{"formula": "Ca3Au3SbPAs", "sg": "#174", "xc": "PBEsol", "cell volume per atom [A^3/atom]": 20.9}
{"formula": "HfZrTiN3", "sg": "#156", "case": "+3% biaxial strain parallel to (0001)", "xc": "PET-OMAD-S (machine-learned potential)", "cell volume per atom [A^3/atom]": 11.2}
{"formula": "MoPt2-type VPt2", "xc": "PBEsol", "cell volume per atom [A^3/atom]": 14.2, "experiment": "volume 14.39 Å³/atom (diffraction)"}
{"formula": "TiSeO4", "sg": "#10", "case": "P = 7.5 GPa", "xc": "PET-OMat-S (machine-learned potential)", "cell volume per atom [A^3/atom]": 10.9}
{"formula": "ZrNb2N3", "sg": "#164", "xc": "PBE", "cell volume per atom [A^3/atom]": 11.2}
{"formula": "4H-Ag", "sg": "P63/mmc", "case": "-0.75% uniaxial strain along [1-100]", "xc": "MACE-MPA-0 (machine-learned potential)", "cell volume per atom [A^3/atom]": 18.0, "experiment": "unstrained Ag (P63/mmc): volume 18.04 Å³/atom (diffraction)"}
{"formula": "WMn2Sn", "sg": "#225", "case": "+2.4% biaxial strain parallel to (001)", "xc": "PET-MAD-S 1.6 (machine-learned potential)", "cell volume per atom [A^3/atom]": 14.2, "experiment": "unstrained WMn2Sn (Fm-3m): volume 15.75 Å³/atom (diffraction)"}
{"formula": "LiSr4Mg", "sg": "#97", "xc": "MACE-MPA-0 (machine-learned potential)", "cell volume per atom [A^3/atom]": 43.2}